Within HSE06, hexagonal AlTaNb (P6_3/mmc) (remark: doubtful: it includes the strain energy of another functional's geometry) is found to have an enthalpy of formation of -0.3 eV/atom.
Within rev-vdW-DF2, monoclinic SnCdCu2O4 (C2) is found to have an enthalpy of formation of -0.8 eV/atom.
Within r²SCAN, rhombohedral BiIn3Ag8 (R3m) is found to have an enthalpy of formation of 0.0 eV/atom.
Within r²SCAN+rVV10, orthorhombic Pb4S3Se (Amm2) is found to have an enthalpy of formation of -0.7 eV/atom.
Within r²SCAN, cubic CoPb2PO6 (Fm-3m) is found to have an enthalpy of formation of -1.4 eV/atom.
triclinic MoTaTi2C3 (P-1) (P-1-ordered, unlike-pair fraction 60%) was studied in PBEsol, where its enthalpy of formation equals -0.7 eV/atom.
orthorhombic MoNbB2 (Amm2) was studied in MS2 (remark: doubtful: it includes the strain energy of another functional's geometry), where its enthalpy of formation equals -0.6 eV/atom.
Within r²SCAN, cubic GaAl (Pm-3m) is found to have an enthalpy of formation of 0.2 eV/atom.
Experiment gives ZnSiO3 (phase not stated) a formation enthalpy of -1232 kJ/mol (298 K). orthorhombic ZnSiO3 (Amm2) was studied in SevenNet-0 (machine-learned potential), where its enthalpy of formation equals -2.2 eV/atom.
tetragonal AlInIr4Mn2 (P4/mmm) was studied in HSE06 (remark: doubtful: it includes the strain energy of another functional's geometry), where its enthalpy of formation equals -0.6 eV/atom.
Within PBEsol, rhombohedral Zn3MgSTe3 (R3m) is found to have an enthalpy of formation of -0.5 eV/atom.
rhombohedral Cu3KRb2As2 (R-3m) was studied in vdW-DF3-opt2, where its enthalpy of formation equals -0.3 eV/atom.
Within rVV10, monoclinic Pt3TiS8 (C2/m) is found to have an enthalpy of formation of -0.7 eV/atom.
monoclinic In4AgAuNi2 (P2/m) was studied in r²SCAN+rVV10, where its enthalpy of formation equals -0.1 eV/atom.
rhombohedral ZnCa2SO6 (R-3) was studied in RPA@r²SCAN (remark: doubtful: it includes the strain energy of another functional's geometry), where its enthalpy of formation equals -2.1 eV/atom.
Within PBEsol, orthorhombic Ba4PI5 (Immm) is found to have an enthalpy of formation of -1.8 eV/atom.
Within TM, tetragonal Pd2ZrMg (P4/mmm) is found to have an enthalpy of formation of -0.6 eV/atom.
Within HSE06, tetragonal Ag3Mg2Ba (P4/mmm) is found to have an enthalpy of formation of -0.1 eV/atom.
trigonal Ta2Ti2SSe7 (P3m1) was studied in r²SCAN+D3(BJ), where its enthalpy of formation equals -1.1 eV/atom.
In experiments on MnS2 (Pa-3), the formation enthalpy is -210 kJ/mol (298 K, thermochemical tables). Within r²SCAN-L, orthorhombic MnS2 (Fmm2) (remark: doubtful: it includes the strain energy of another functional's geometry) is found to have an enthalpy of formation of -0.5 eV/atom.
Within SevenNet-0 (machine-learned potential), monoclinic GaAgMg2SeS3 (Cm) is found to have an enthalpy of formation of -0.9 eV/atom.
monoclinic CaSrBa2Se3S (C2/m) (C2/m-ordered, unlike-pair fraction 42%) was studied in optB88-vdW (remark: doubtful: it includes the strain energy of another functional's geometry), where its enthalpy of formation equals -2.2 eV/atom.
tetragonal SnLi8 (I4/mmm) was studied in PBEsol, where its enthalpy of formation equals -0.2 eV/atom.
Measurements on WBaO4 (I41/a) find a formation enthalpy of -407.7 kcal/mol (298 K). Within r²SCAN, orthorhombic WBaO4 (Cmcm) is found to have an enthalpy of formation of -2.8 eV/atom.
Mg4ZrAg5 (P4/mmm) was studied in LDA (remark: doubtful: it includes the strain energy of another functional's geometry), where its enthalpy of formation equals -0.2 eV/atom.
Pb4ZnTe5 (C2/m) was studied in PBEsol, where its enthalpy of formation equals -0.3 eV/atom.
Within HSE06, Zr3SSe2Te3 (P3m1) (remark: doubtful: it includes the strain energy of another functional's geometry) is found to have an enthalpy of formation of -1.3 eV/atom.
Within LDA, Cd3HgSe4 (Pmm2) (remark: doubtful: it includes the strain energy of another functional's geometry) is found to have an enthalpy of formation of -0.4 eV/atom.
rhombohedral BiBa2Br (R-3m) was studied in WC (remark: doubtful: it includes the strain energy of another functional's geometry), where its enthalpy of formation equals -1.5 eV/atom.
Zr2VCo2Cu (P21/m) was studied in r²SCAN, where its enthalpy of formation equals -0.2 eV/atom.
Within r²SCAN+rVV10, Ga2Se2Te (R3m) is found to have an enthalpy of formation of -0.4 eV/atom.
Within PBEsol, trigonal SnPb5S5Te (P3m1) is found to have an enthalpy of formation of -0.4 eV/atom.